Simulation summary

Calculations on a (010)-oriented surface of CaCdS2O8 (Amm2) (3.5 Å film) with revPBE+D3 yield a valence band maximum below the vacuum level of 6.86 eV.
Calculations on a freestanding sheet of BiSbTe3 (C2/m) (2 layers) with HSE06@PBE yield a valence band maximum below the vacuum level of 4.87 eV.
Calculations on a (100)-oriented surface of Li2GeO3 (Cmc21) (9.6 Å film) with WC yield a valence band maximum below the vacuum level of 6.03 eV.
With GGA-PBE, we obtain for a freestanding sheet of alpha-GeSe (3 layers) a valence band maximum below the vacuum level of 4.49 eV. Measurements on GeSe (orthorhombic (GeS-type, Pnma)) find an ionisation energy of 5.47 eV (photoemission).
With GGA-PBEsol, we obtain for a (11-20)-oriented surface of ordered Sc0.5In0.5N (R-3m) (8.1 Å film) a valence band maximum below the vacuum level of 3.97 eV.
Calculations on a (11-20)-oriented surface of geikielite (MgTiO3) (10.1 Å film) with LDA+U yield a valence band maximum below the vacuum level of 6.97 eV.
Calculations on a freestanding sheet of α-GeS (1 layer) with HSE06@PBE yield a valence band maximum below the vacuum level of 5.45 eV. In experiments on GeS (orthorhombic (GeS-type, Pnma)), the ionisation energy is 5.7 eV (photoemission).
With GGA-PBE, we obtain for a sheet of ZrCl2 a valence band maximum below the vacuum level of 4.10 eV.
With HSE06@PBE, we obtain for a freestanding sheet of InGaSSe (R3m) (4 layers) (remark: doubtful) a valence band maximum below the vacuum level of 6.51 eV.
Calculations on a (001)-oriented surface of anatase-type ZrO2 (I41/amd) (8.1 Å film) with GGA-PBE yield a valence band maximum below the vacuum level of 5.94 eV.
Calculations on a freestanding sheet of TlGa3Ge4Te4 (Cm) (2 layers) with PBE+D3(BJ) (remark: doubtful) yield a valence band maximum below the vacuum level of 4.48 eV.
Calculations on the (11-20) surface of GeSi2C2Sn (P3m1) (5.2 Å film) with GGA-PBE yield a valence band maximum below the vacuum level of 4.36 eV.
With LDA, we obtain for a freestanding sheet of WSSe (P-3m1) (1 layer) (remark: doubtful) a valence band maximum below the vacuum level of 6.03 eV.
Calculations on the (11-20) surface of NaBiS2 (R-3m) (8.0 Å film) with LAK yield a valence band maximum below the vacuum level of 4.98 eV.
With HSE06@PBE, we obtain for a (110)-oriented surface of RbAu (Pm-3m) (11.9 Å film) a valence band maximum below the vacuum level of 3.75 eV.
Calculations on a (11-20)-oriented surface of ordered CdSe0.5Te0.5 (P3m1) (4.4 Å film) with GGA-PBE yield a valence band maximum below the vacuum level of 5.49 eV.